DFT results

1. monoclinic Ni₃Co₂ (C2/c, #15): MACE-MPA-0 (machine-learned potential) (remark: without LO-TO splitting) maximum zone-center phonon frequency (no LO-TO splitting) 281 cm-1
2. monoclinic Ru₄NiAl₅ (C2/m, #12), uniaxially strained by +3% along [010], zero transverse strain: HSE06 hybrid DFT computed electronic band gap 0.00 eV
3. IrNi6Au (P4/mmm): r2SCAN meta-GGA E_f 0.05 eV atom⁻¹
4. monoclinic Hf₂ZrTiSi₄ (Pm, #6): MS2 N(E) within ~0.2 eV of E_F 0.249 states/eV per atom
5. tetragonal TaIr₃Al₂ (P4/mmm, #123): r2SCAN meta-GGA atomic volume 14.2 Å3/atom
6. cubic Pb₂CoPO₆ (Fm-3m, #225): DFT (PBEsol) (remark: without LO-TO splitting) maximum zone-center phonon frequency (no LO-TO splitting) 713 cm-1
7. FeAlSn (I4mm), +1.5% biaxial strain in the (001) plane: DFT (PBEsol) lattice constant a 3.326 Å, c 8.361 Å, density 7.237 g/cc, mean nearest-neighbor separation 2.623 Å, shortest center-to-vertex distance in the Fe coordination polyhedron 2.638 Å, distance from iron to the furthest atom in its first coordination sphere 3.326 Å
8. wurtz-stannite CZGeSe, (100) biaxial strain, ε = +0.8%: PET-OMAD-S (machine-learned potential) energy difference ΔE with respect to the unstrained lattice 0.988 meV/atom, mean biaxial stress (tension positive) 0.916 GPa
9. tetragonal CO₂ (carbon dioxide) (P4₂/mnm, #136), pressure: 4 GPa: HSE06+D3 (remark: without LO-TO splitting) maximum zone-center phonon frequency (no LO-TO splitting) 2442 cm-1 [experiment: CO2 (alpha-CO2 (cubic), Pa-3): highest zone-centre phonon 2344 cm⁻¹ (film, 65 K, infrared transmission spectroscopy)]
10. orthorhombic Au₅In₂ (Cccm, #66): r2SCAN+rVV10 atomic volume 18.8 Å3/atom
11. chalcopyrite CdGeAs2 (I-42d), at 1 GPa: HSE06 hybrid DFT computed electronic band gap 0.57 eV [experiment: CdGeAs2 (I-42d) at ambient pressure: band gap 0.53 eV]
12. cubic BiVF₆ (Fm-3m, #225): PET-OMat-S (machine-learned potential) atomic volume 19.3 Å3/atom
13. triclinic C₂₀H₁₄MnO₁₀ (P-1, #2): r2SCAN+rVV10 atomic volume 9.3 Å3/atom [experiment: volume 9.92 Å³/atom (293 K, diffraction)]
14. rhombohedral elemental sulfur (R-3, #148), pressure: 0.5 GPa: PET-OMAD-S+D3(BJ) (machine-learned potential) wavenumber of the lowest-lying optical phonon at the Brillouin zone centre (negative if imaginary) 115.3 cm-1
15. monoclinic BaSn₂O₃ (C2/c, #15), pressure: 2 GPa: r2SCAN+D3(BJ) computed electronic band gap 1.30 eV
16. tetragonal Mg₈Ag₆AlSn (I4/mmm, #139): PET-OMAD-S (machine-learned potential) (remark: doubtful: it relaxed to a cell whose proportions differ from the given one's by over 8%) atomic volume 18.5 Å3/atom
17. rhombohedral PdSe (palladium monoselenide) (R-3m, #166): HSE06 hybrid DFT (remark: doubtful: it includes the strain energy of another functional's geometry) E_f -0.26 eV atom⁻¹
18. InAl4As4Sb (I-4m2), at 2 GPa: DFT (PBEsol) atomic volume 24.4 Å3/atom
19. tetragonal MnFe₃Ni₁₂ (P4/mmm, #123), [110] axis strained uniaxially by +1%: TM N(E) within ~0.4 eV of E_F 0.715 states/eV per atom, spin polarisation of the electronic states near the Fermi level -49.00 %, largest single-site spin moment (m_max) 3.355 μB
20. rhombohedral V₅Al₂C₃ (R-3m, #166), applied [1-100]–[11-20] shear of +4.5%: DFT-LDA N(E) within ~0.2 eV of E_F 0.521 states/eV per atom
21. UCu5 (F-43m): DFT (PBEsol) (remark: without LO-TO splitting) maximum zone-center phonon frequency (no LO-TO splitting) 332 cm-1
22. Hg2MgZnSe4 (Ama2): PET-MAD-S 1.6 (machine-learned potential) Voigt–Reuss–Hill shear modulus 17.28 GPa, VRH-averaged elastic modulus E 46.47 GPa, highest zone-center phonon frequency of the computed cell 281.5 cm-1, ΔE vs. I-4 order 0.096 meV/atom, Voigt-Reuss-Hill Poisson ratio ν_VRH 0.345, polycrystalline longitudinal sound velocity 3.426 km/s
23. orthorhombic GdScCu₄ (Pmma, #51): r2SCAN meta-GGA magnetic moment 1.23 μB/atom
24. TaPb2 (Fddd), on the lattice of TaSn2: vdW-DF-cx computed electronic band gap 0.00 eV